First-principles data

* rock salt potassium fluoride: LDA polycrystalline Poisson's ratio ν (Hill average) 0.294, polycrystalline longitudinal sound velocity 5.105 km/s, polycrystalline shear wave velocity 2.759 km/s, Debye temperature from elastic constants 354.7 K; vs measured: Poisson's ratio 0.274 (298 K), longitudinal speed of sound 4.618 km/s (rock salt, 295 K, Hill average of single-crystal constants, ultrasonic pulse), transverse speed of sound 2.587 km/s (298 K), Debye temperature 328 K (NaCl structure, 298 K, from elastic constants, from room-temperature elastic constants)
* rock-salt ScAs (Fm-3m): PBE polycrystalline Poisson's ratio ν (Hill average) 0.240, polycrystalline longitudinal sound velocity 5.724 km/s, polycrystalline shear wave velocity 3.347 km/s, Debye temperature from elastic constants 403.1 K
* cubic rubidium bromide (Fm-3m, no. 225), cell parameters taken from RbI: PBEsol polycrystalline Poisson's ratio ν (Hill average) 0.139, polycrystalline longitudinal sound velocity 1.877 km/s, polycrystalline shear wave velocity 1.215 km/s, Debye temperature from elastic constants 108.9 K; vs measured: unstrained RbBr (NaCl structure, Fm-3m): longitudinal speed of sound 2.587 km/s (polycrystal, derived from elastic constants and density, VRH average), transverse speed of sound 1.382 km/s (polycrystal, derived from elastic constants and density, VRH average); unstrained RbBr (phase not stated): Debye temperature 130 K (100 to 300 K, calorimetric, chosen to fit specific heat at 100-300 K); unstrained RbBr (rock salt, Fm-3m): Poisson's ratio 0.297 (single crystal, 300 K, Hill average of measured single-crystal constants, ultrasonic pulse)
* NaCl-type barium monotelluride, +2% (001) biaxial strain: PBEsol polycrystalline Poisson's ratio ν (Hill average) 0.244, polycrystalline longitudinal sound velocity 3.141 km/s, polycrystalline shear wave velocity 1.828 km/s, Debye temperature from elastic constants 171.8 K